At the r2SCAN+D3(BJ) level, vanadium(III) oxychloride (VOCl) in Pmmn, no. 59 shows a longest center-to-vertex distance in the V coordination polyhedron of 2.368 angstrom.
At the LDA level, Ti2CN in R-3m, no. 166 (+1.6% [0001] uniaxial strain) shows an electronic density of states near the Fermi level (within about 0.2 eV) of 0.330 states/eV per atom.
According to PBEsol, LiGaGe in P63mc (+1% biaxial strain in the (0001) plane) has an a of 4.238 angstrom, a c-axis length of 6.745 angstrom, a mass density of 4.726 g/cm³, an avg. NN distance rNN of 2.627 angstrom, a shortest Ga–neighbor distance in the first coordination shell of 2.562 angstrom and a longest center-to-vertex distance in the Ga coordination polyhedron of 2.792 angstrom. When unstrained LiGaGe (hexagonal, P63mc) is measured, a = 4.17, c = 6.78 Å (X-ray diffraction) and the density is 4.84 g/cm³ (from lattice constants).
At the rigid-ion Morse (force field) level, t-zirconia (under biaxial strain of -2.4% in the (001) plane) (remark: doubtful; without LO-TO splitting) shows an ω_max(Γ) of 788 cm^-1. When unstrained ZrO2 (tetragonal, P42/nmc) is measured, the highest zone-centre phonon is 648 cm⁻¹ (powder, Raman spectroscopy).
According to PBE, WHfN2 in P-6m2, no. 187 (under 7.5 GPa pressure) has an average volume per atom of 10.7 Å^3/atom.
At the r²SCAN level, In2Mn2N3Cl3 in P-6m2 shows a magnetization M of 0.70 μ_B/atom.
According to PET-OMat-S+D3(BJ) (machine-learned potential), ScInN2 in P4/mmm (+0.75% uniaxial strain along [001]) has a strain energy of 0.457 meV per atom and a uniaxial normal stress (compression negative) of 1.661 GPa.
According to PBE, ordered Mg0.5Zn0.5O in P4/mmm, no. 123 has a lowest optical phonon frequency at Γ (imaginary shown as negative) of 181.2 cm^-1.